* B2 BeCo: TPSS volume 8.5 Å^3/atom [experiment: volume = 8.85 Å³/atom (diffraction)]